Calculated properties

gamma-Si3N4 in Fd-3m, #227 / HSE06@PBE / calculated direct gap Eg,dir: 4.730 eV [observed: band gap = 4.8 eV (cubic spinel, powder, soft X-ray absorption and emission spectroscopy)]